Calculated properties

We ran DFT-r2SCAN on Nb2AgBa3O9 (space group C2/m) and found that its electron effective mass is 1.70 m_e. We ran DFT-r2SCAN on NbPd12Cu6 (space group R-3) and found that its states at the Fermi level is 0.37 per eV per atom. We ran DFT-r2SCAN on Zn2RuMg8 (space group C2/m) and found that its unscreened plasma energy of free electrons is 4.50 eV, its least unscreened plasma energy over polarisations is 3.59 eV, its lowest plasmon is 11.97 eV, its plasmonic quality −ε1/ε2 at 633 nm is 0.57, its sunlight absorbed by an opaque piece is 29 % and its daylight through a 10 nm film is 18 %. We ran DFT-r2SCAN on Mg3Rh (space group Pmmn) and found that its volume is 17.3 Å³/atom. In experiments on Mg3Rh (P63cm), the volume is 18.62 Å³/atom (diffraction). When TlCuS2O8 (space group P-3) is calculated with r2SCAN+U, the volume is 13.6 Å³/atom. We ran r2SCAN+U on Fe4O3F5 (space group Cmcm) and found that its gap slope with pressure is -5.8 meV/GPa, its theoretical gap slope with log volume is 0.85 eV, its theoretical least direct gap slope with log volume is 0.68 eV, its log moment slope with log volume is 0.12 and its hydrostatic bulk modulus is 145 GPa. When the 237Np Mössbauer spectrum of Rb3NpSn2Te6 (space group C2/m) is calculated with r2SCAN+rVV10, the isomer shift against NpAl2 (Np) is 3 mm/s. When IrSc3Ge3 (space group Cmcm) is calculated with DFT-r2SCAN, the colour CIELAB (L*) is 73, the colour CIELAB (a*) is -2, the colour CIELAB (b*) is 3 and the colour CIELAB (C*) is 3.